DFT results

1. orthorhombic MgPSe (space group Pmn2₁, orthorhombic): r²SCAN formation energy per atom -0.53 eV/atom
2. cubic Mo₇Ta (space group Im3̄m, cubic): GGA-PBEsol bulk resistivity at room temperature 4.7 micro-ohm cm
3. rhombohedral AlGaTe₃ (space group R32, rhombohedral): r²SCAN compression modulus 55 GPa
4. Cu2Ga2SeSTe2 (space group C2): SevenNet-l3i5 (machine-learned potential) speed of sound (shear waves, polycrystal) 1.983 km s⁻¹, ΘD (elastic) 228.4 K
5. rhombohedral HfPbO₃ (space group R3m, rhombohedral): MS-B86bl theoretical lowest direct bandgap 3.202 eV; vs experiment: HfPbO3 (perovskite, Pbam): band gap 3.4 eV (optical measurement)
6. monoclinic SbInSe₃ (space group P2₁/m, monoclinic), in the SbInS₃ lattice: vdW-DF-cx theoretical lowest direct bandgap 0.758 eV; vs experiment: unstrained SbInSe3 (Pnma): band gap 0.92 eV (optical measurement)
7. orthorhombic AgW₅ (space group Cmmm, orthorhombic), -1% isotropic strain within the (001) plane: GGA-PBEsol electronic DOS in a window of about ±0.2 eV centered on the Fermi energy 0.860 states/eV per atom, strain-induced change in total energy 4.632 meV per atom, half-trace of the in-plane stress tensor (compression negative) -4.899 GPa
8. tetragonal Al₂GaInSb₄ (space group P4̄m2, tetragonal), at a pressure of 1 GPa: r²SCAN (remark: without LO-TO splitting) ω_max(Γ) 336 cm-1
9. cubic CuAuMg₂ (space group Fm3̄m, cubic): r2SCAN-L electronic DOS in a window of about ±0.2 eV centered on the Fermi energy 0.284 states/eV per atom, ⟨vF⟩ 11.94 10⁵ m/s
10. orthorhombic PdSc₃ (space group Immm, orthorhombic): GGA-PBEsol volume 20.3 Å^3/atom
11. rhombohedral WTe₂ (space group R3m, rhombohedral): rVV10 volume 26.8 Å^3/atom
12. Li4SrBi2 (space group R-3m): BEEF-vdW volume 25.0 Å^3/atom
13. SrCaS2 (space group R-3m): vdW-DF-cx me* 0.40 m_e
14. rhombohedral Sn₄S₂SeTe (space group R3m, rhombohedral): HSE (remark: doubtful: it includes the strain energy of another functional's geometry) formation energy per atom -0.32 eV/atom
15. cubic NiTaSi (space group F4̄3m, cubic), +1% isotropic strain within the (001) plane: GGA-PBEsol electronic DOS in a window of about ±0.2 eV centered on the Fermi energy 0.743 states/eV per atom, ⟨vF⟩ 3.799 10⁵ m/s, directionally averaged bare plasma frequency 4.685 eV, in-plane Drude plasma frequency 4.653 eV, intraband plasma frequency ωp (E ∥ c) 4.750 eV, ⟨ρλ⟩ (orientational average) 9.248 10⁻¹⁶ Ω m²
16. tetragonal PbLi₂GeS₄ (space group I4̄2m, tetragonal): r²SCAN a-axis length 6.523 Å, lattice parameter c 7.871 Å, density 4.184 g/cc, average nearest-neighbor distance ⟨dNN⟩ 2.384 Å, shortest Pb–X distance (X in the first shell) 3.070 Å, maximum first-shell bond length around lead 3.227 Å; vs experiment: a = 6.522, c = 7.76 Å, density 4.244 g/cm³ (tetragonal, 173 K, calculated from X-ray cell)
17. tetragonal ordered RuGe₀.₂Si₀.₈ (space group P4/mmm, tetragonal): HISS (remark: doubtful: the k-mesh, or the interpolation on it, may be too coarse) electronic DOS in a window of about ±0.2 eV centered on the Fermi energy 0.089 states/eV per atom
18. rhombohedral MoLiCl₆ (space group R3̄, rhombohedral): r²SCAN electronic DOS in a window of about ±0.2 eV centered on the Fermi energy 0.553 states/eV per atom, spin polarization ratio near the Fermi energy 100 %, maximum atom-resolved spin moment 0.859 μB
19. cubic BN (space group F4̄3m, cubic), sheared by +2.25% between the [110] and [001] axes: SevenNet-l3i5 (machine-learned potential) (remark: without LO-TO splitting) ω_max(Γ) 831 cm-1; vs experiment: unstrained BN (zinc blende (cubic), F-43m): highest zone-centre phonon 1056 cm⁻¹ (Raman scattering)
20. orthorhombic SnCu₂Ni (space group Amm2, orthorhombic): GGA-PBEsol ΘD (elastic) 329.4 K
21. trigonal GaBP₂ (space group P3m1, trigonal), +2% uniaxial deformation along [11̄00], cell otherwise fixed: HSE theoretical lowest direct bandgap 1.627 eV
22. rhombohedral LuLi₂O₆I (space group R3̄, rhombohedral), at a pressure of 8 GPa: HSE theoretical band gap 5.20 eV
23. YCuIn (space group P63/mmc): SCAN+rVV10 electronic DOS in a window of about ±0.2 eV centered on the Fermi energy 0.508 states/eV per atom
24. AgCuAl2 (space group I-4m2): HSE frequency of the lowest Γ-point optical mode (negative values denote imaginary frequencies) 109.7 cm-1